matlockite-type EuOCl by the Hubbard-I limit (on PBEsol, with multiplets scaled to measurement) => charge-transfer energy from the filled bands to the 4f shell 3.1 eV, valence of the lanthanide in the Hubbard-I limit 3